hybrid DFT (HSE06) predicts that monoclinic SrGa2Ge2O8 in P2_1/c has a calculated band-gap energy of 5.16 eV.
DFT (r2SCAN) predicts that orthorhombic BaAu3Cd2 in Cmcm has a heat of formation of -0.53 eV/atom.
r2SCAN+D4 gives wurtzite-derived Zn3WN4 a net spin moment of 0.00 μ_B/atom.
a photodiode's simulation (drift-diffusion, with HSE06's gap and carriers and r2SCAN+rVV10's spectrum) predicts that InAs3Se6 in P21/m has a bandwidth (BW) as a photodiode of 2.13 GHz, a bandwidth-efficiency product (BEP) of 1.88 GHz, a J_sat of 751.3 A/cm² and a quantum efficiency under 980 nm illumination of 88 %.
Boltzmann equation in r2SCAN+D4 gives SiSeS in P21/c an off-diagonal fraction κOD/κL at 300 K (BTE, r2SCAN) of 2.00 %, an isotropic average of the lattice thermal conductivity tensor at 300 K (Boltzmann transport, r2SCAN meta-GGA) of 3.81 W/m·K, a mean relative phonon linewidth at 300 K (dispersion-corrected r2SCAN) of 0.8 %, a smallest principal value of the lattice thermal conductivity tensor at 300 K from the Boltzmann transport equation with r²SCAN of 1.11 W/m·K and a r2SCAN+rVV10 anisotropy ratio (max/min) of the lattice thermal conductivity at 300 K of 6.12.
GW (G0W0@r2SCAN) predicts that Na2Ca2(CO3)3 in Amm2 (start: r²SCAN) has a calculated band-gap energy of 8.23 eV. In experiments on Na2Ca2(CO3)3 (Amm2), the optical gap is 6.05 eV (powder, UV cutoff edge in diffuse reflectance).
strained cells' levels (r2SCAN, without spin-orbit coupling) gives orthorhombic CaPb2O3 in Pnma a DP constant for holes of 1.3 eV.
r2SCAN+rVV10 gives tetragonal AgZn2InS4 in I-4 a heat of formation of -0.75 eV/atom.
r2SCAN+rVV10 gives orthorhombic Ba5Bi3O in Pnma a density of 6.16 g/cm3, an energy above the lowest-energy combination of other phases of 55 meV/atom, a cohesive energy of 3.94 eV/atom and an electronic DOS g(EF) of 0.79 per eV per atom.
r2SCAN+U+rVV10, with HSE06's ε∞ predicts that orthorhombic Sr2Fe2O5 in Ima2 has a static dielectric constant κ of 17.1.
DFT (r2SCAN) gives the orthorhombic Ta2SbO6F(110) surface in Imma (remark: perhaps lowered by a distortion) a surface energy of 0.35 J/m2.
the Bethe-Salpeter equation (on r2SCAN's bands) gives cubic Tl3NbSe4 in I-43m a S1 exciton binding energy (BSE) of 0.135 eV, a f_osc (first bright exciton, optimal polarization) of 0.5 per nm³, a total oscillator strength density of the lowest-lying bright exciton of 0.47 per nm³, an offset above S1 of the lowest singlet exciton that is not optically dark of 0.000 meV and a first bright exciton energy above S1 of 0.000 meV.
r2SCAN+rVV10 gives orthorhombic HoBr2F in Cmcm a V/N of 26.4 Å³/atom.
Boltzmann equation in PET-OMat, on a structure that the potential relaxed and DFT didn't gives tetragonal Ni4(PO4)3 in I-42d (temperature: 300, grain: 20) (remark: without scattering by electrons or spins; metallic, and in good metals electrons carry most of the heat; the lattice part leaves out scattering by electrons, so may be too high) an average phonon thermal conductivity at 300 K from Boltzmann transport with an ML potential of 3.86 W/m·K, a lattice contribution to the thermal conductivity at 300 K, maximum over all directions (Boltzmann transport, machine-learnt potential) of 4.30 W/m·K, a smallest eigenvalue of κ_lat (ML potential, phonon BTE, T = 300 K) of 2.97 W/m·K, a MLIP-based Boltzmann-transport lattice thermal conductivity anisotropy (highest/lowest direction) at 300 K of 1.45, a MLIP-BTE average κ_lat at 300 K with no isotope scattering of 3.88 W/m·K and an a-axis lattice thermal conductivity at 300 K (BTE, machine-learned potential) of 4.30 W/m·K.
DFT (r2SCAN) gives Dy4PdGa12 in Im-3m (remark: 4f moments left out) a net spin moment of 0.00 μ_B/atom.
evGW0 from r2SCAN gives monoclinic InNbO4 (indium niobate) in P2/c an evGW0 direct band gap of 5.50 eV.
r2SCAN, from the optical spectrum gives rhombohedral La4ZnTe3 in R-3m an intraband plasma energy ħω_p of 2.34 eV.
DFT (r2SCAN) predicts that orthorhombic YMoC2 in Pnma has a median-to-maximum ratio of the plasma frequencies along the three principal axes of 0.84, a solar-weighted absorptance of a planar surface of 49 %, a daylight transmittance at a film thickness of 10 nm of 27 %, a plasmonic figure of merit −ε′/ε″ at 633 nm of 0.00, a reflectivity at 633 nm of 49 % and a reflectance contrast between polarisations at 633 nm of 9 points.
hybrid DFT (HSE06) gives orthorhombic CdBeS2 in Pna2_1 a calculated band-gap energy of 3.61 eV.
DFT (r2SCAN) predicts that PbMn7O12 in Im-3 has a bulk modulus K of 208 GPa.
r2SCAN+rVV10 gives tetragonal CuZn2AlS4 in I-4 a density of 3.87 g/cm3, an energy above the lowest-energy combination of other phases of 3 meV/atom and a cohesive energy of 3.91 eV/atom.
hybrid DFT (HSE06) gives orthorhombic TaNbO5 in Pnma a static dielectric constant κ of 59.2.
DFT (r2SCAN) predicts that cubic ReNi7 in Fm-3m has a V/N of 11.0 Å³/atom.
hybrid DFT (HSE06) gives Na2BaSi2O6 in P21 a calculated band-gap energy of 6.07 eV.